HSE predicts that rock-salt TlBr (Fm-3m) has an atomic volume of 38.6 Å3/atom. In the lab, TlBr (Pm-3m) shows a volume of 31.52 Å³/atom (diffraction).

GGA-PBEsol predicts that cubic Sr2AuP (No. 225) has a B_0 of 51 GPa.

HSE gives orthorhombic ZnHg4SSe4 (No. 44) a theoretical lowest direct bandgap of 0.224 eV.

GGA-PBEsol predicts that LaHfBiO6 (P312) has a ΔE_f of -2.48 eV/atom.

GGA-PBEsol gives tetragonal Hf2N2O (No. 139) a C33 of 282.1 GPa, a C44 of 21.18 GPa, a Poisson's ratio (Voigt–Reuss–Hill average) of 0.382, a v_L (polycrystal) of 5.403 km/s, a S-wave velocity of the polycrystalline material of 2.362 km/s and a Θ_D (elastic) of 308.7 K.

PET-OMAD-S (machine-learned potential) predicts that In3GaAl2N6 (P3m1) (+1.2% biaxial strain in the (0001) plane) has an atomic volume of 13.3 Å3/atom.

MACE-MPA-0 (machine-learned potential) predicts that LuZr3N4 (Pm-3m) has a B_0 of 247 GPa.

GFN1-xTB (tight binding) gives tetragonal B2NP (No. 122) a hole effective mass m_h* harmonically averaged over directions of 1.412 mₑ, a G_VRH of 205.2 GPa, a Young's modulus (Voigt–Reuss–Hill average) of 480.5 GPa, a C11 of 462.4 GPa and a C12 of 133.1 GPa.

r²SCAN gives orthorhombic As2GeO5 (No. 36) (remark: doubtful) a hole effective mass m_h* harmonically averaged over directions of 2.301 mₑ.

TASK predicts that tetragonal ordered Ge0.25Sn0.75 (No. 122) has a theoretical VBM–CBM gap of 0.00 eV.

DD-PBE0+SOC predicts that HgP2 (Pna21) (+0.75% uniaxial strain along [001]) has a theoretical lowest direct bandgap of 1.746 eV.

r²SCAN gives monoclinic K2AlInO4 (No. 10) a volumetric mass density of 4.578 g/cm³, an average nearest-neighbour interatomic distance of 2.182 Å, an a-axis lattice constant of 5.438 Å, a cell parameter along the b axis of 3.131 Å, a cell parameter along the c axis of 6.309 Å and a lattice angle β of the conventional cell of 106.5 degrees.